Task: estimate the DFT (PBE) result for NaYIr5Ag5 (Cmm2) (at 9 GPa).
Answer: theoretical band gap 0.00 eV

Q: What does r²SCAN+D3(BJ) give for WMo2ReS8 (Pmm2, No. 25) (+1% [100] uniaxial strain)?
A: The density of states within about 0.4 eV of the Fermi level is 0.236 states/eV per atom, the energy relative to the unstrained cell is 0.872 meV/atom and the uniaxial stress, positive in tension is 1.450 GPa.

Q: What does r²SCAN+rVV10 give for zinc blende boron phosphide (F$\bar{4}$3m, #216)?
A: The Poisson's ratio (Hill average) is 0.120, the Vickers hardness (empirical estimate) is 26.52 GPa, the longitudinal speed of sound in a polycrystal is 11.66 km/s, the transverse speed of sound in a polycrystal is 7.661 km/s and the elastic Debye temperature is 1104 K.
As measured, BP (F-43m) has a Poisson's ratio of 0.19, a microindentation hardness of 37 GPa (sphalerite, low-temperature form) and a Debye temperature of 985 K.

Q: What does rev-vdW-DF2 give for Pt3 S1 Se4 Te1 (Cm, No. 8)?
A: The energy of formation is -0.38 eV/atom.

Q: What does r2SCAN meta-GGA give for Ba2ZrTiO6 (P4/mmm) (+3% uniaxial strain along [001], other dimensions held) (remark: doubtful)?
A: The mean electron mass is 0.75 m_e.

Task: estimate the r2SCAN meta-GGA result for BaCaHf$_{2}$O$_{6}$ (I4mm, #107) (remark: doubtful).
Answer: mean distance from the Ca site to its 4 nearest neighbours 2.445 Å

Task: estimate the r2SCAN meta-GGA result for Si$_{2}$CGe (P3m1, #156) (ε_[0001] = -3.6%, uniaxial) (remark: without LO-TO splitting).
Answer: top optical phonon 770 cm-1

Task: estimate the CHGNet 0.3.0 (machine-learned potential) result for WCu$_{5}$ (P6$_{3}$22, #182) (strained +1.8% in shear between [1$\bar{1}$00] and [11$\bar{2}$0]).
Answer: energy relative to the unstrained cell 0.249 meV/atom and shear stress 0.360 GPa

Task: estimate the DFT-LDA result for InCuS (Cmme, #67).
Answer: volume 24.8 Å³/atom

Q: What does DFT (PBEsol) give for Pb$_{2}$GaSbO$_{6}$ (P4/mmm, #123) (ε_[110] = +0.75%, uniaxial)?
A: The theoretical band gap is 0.63 eV.

Q: What does DFT (PBEsol) give for Ti3Mo3Co7 (R3m) (-0.75% biaxial strain in the (11-20) plane)?
A: The volume is 12.2 Å³/atom.

Q: What does DFT (PBE) give for ZrSnO$_{4}$ (Pc, #7)?
A: The volume is 12.2 Å³/atom.

Task: estimate the DFT (PBE) result for ordered Sr$_{0.5}$Ca$_{0.5}$O (P4/mmm, #123) (remark: doubtful: it includes the strain energy of another functional's geometry).
Answer: energy of formation -2.80 eV/atom

Q: What does DFT (PBEsol) give for Li2AgAl (F-43m)?
A: The energy of formation is -0.25 eV/atom.

Q: What does DFT (PBEsol) give for Fe3NiN (Pm-3m)?
A: The net moment is 1.54 μB/atom.
Measurements on Fe3NiN (Pm-3m) find a saturation moment per atom of 1.43 μB (powder).

Task: estimate the HSE06@PBE result for HfZr3O8 (P-42m) (-1% biaxial strain in the (001) plane).
Answer: theoretical band gap 6.22 eV

Task: estimate the rigid-ion Morse (force field) result for tetragonal strontium titanate (I4/mcm, #140) ((001) plane strained biaxially by -1.2%) (remark: doubtful).
Answer: energy relative to the unstrained cell 2.886 meV/atom and mean in-plane stress, positive in tension -3.262 GPa

Task: estimate the rSCAN result for Ta$_{6}$O$_{13}$ (C2/m, #12) (biaxially strained by +2.4% in the (001) plane, cell otherwise fixed).
Answer: density of states within about 0.4 eV of the Fermi level 0.301 states/eV per atom

Q: What does DFT (PBE) give for molybdenum phosphide (I4$_{1}$md, #109)?
A: The density of states within about 0.2 eV of the Fermi level is 0.617 states/eV per atom and the mean Fermi velocity is 3.913 10⁵ m/s.

Task: estimate the DFT (PBEsol) result for Re$_{3}$P$_{2}$S$_{3}$ (P$\bar{6}$2m, #189).
Answer: lattice constant a 6.902 Å, lattice constant c 2.847 Å, density 10.13 g/cm³ and mean distance to the nearest neighbour 2.353 Å

Task: estimate the PET-MAD-S 1.6+D3(BJ) (machine-learned potential) result for 10H-zinc sulfide.
Answer: volume 19.3 Å³/atom
Experimentally, it has a volume of 19.76 Å³/atom (10-layer polytype, diffraction).

Task: estimate the DFT (PBE) result for Mn$_{3}$SnN (R$\bar{3}$m, #166) (pressure: 8 GPa).
Answer: lattice constant a 5.384 Å, lattice constant c 6.867 Å, density 8.599 g/cm³, mean distance to the nearest neighbour 2.082 Å, shortest distance from N to its first shell of neighbours 1.930 Å and longest distance from N to its first shell of neighbours 1.930 Å

Q: What does MACE-MPA-0 (machine-learned potential) give for KBiTi$_{2}$O$_{6}$ (Pmm2, #25)?
A: The volume is 14.1 Å³/atom.

Task: estimate the revPBE result for Fe$_{3}$CoB$_{4}$ (Imm2, #44) (ε_[100] = +1%, uniaxial).
Answer: density of states within about 0.2 eV of the Fermi level 0.513 states/eV per atom, spin polarisation near the Fermi level -58.18 % and largest spin moment on one atom 1.742 μB

Task: estimate the HSE06@PBE result for In$_{2}$GaAlO$_{6}$ (R3, #146) ((11$\bar{2}$0) plane strained biaxially by +1.5%).
Answer: theoretical band gap 3.62 eV

Task: estimate the SCAN result for CoFeN$_{2}$ (P$\bar{4}$m2, #115) ((001) plane strained biaxially by +2.4%).
Answer: density of states within about 0.2 eV of the Fermi level 0.649 states/eV per atom and mean Fermi velocity 3.217 10⁵ m/s

Task: estimate the PBE+D3(BJ) result for WSeTe (P6$_{3}$mc, #186) ((0001) plane strained biaxially by -1.5%) (remark: without LO-TO splitting).
Answer: top optical phonon 283 cm-1

Task: estimate the DFT (PBEsol) result for Th$_{2}$Pd (I4/mcm, #140).
Answer: bulk modulus 93 GPa

Q: What does GFN1-xTB (tight binding) give for beta-silicon nitride ((11$\bar{2}$0) plane strained biaxially by +0.8%)?
A: The energy relative to the unstrained cell is 1.554 meV/atom and the mean in-plane stress, positive in tension is 2.728 GPa.

Q: What does DFT-LDA give for ordered Zr$_{0.5}$Ti$_{0.5}$O$_{2}$ (I$\bar{4}$m2, #119)?
A: The theoretical band gap is 2.22 eV.
Experiment gives Zr0.5Ti0.5O2 (alloy, Pbcn) a band gap of 3.65 eV (diffuse reflectance at room temperature).

Q: What does DFT (PBEsol) give for ordered Sc$_{0.5}$In$_{0.5}$N (R$\bar{3}$m, #166)?
A: The bulk modulus is 196 GPa.

Task: estimate the PET-MAD-S 1.6 (machine-learned potential) result for Ta2S5 (C2/m).
Answer: volume 30.1 Å³/atom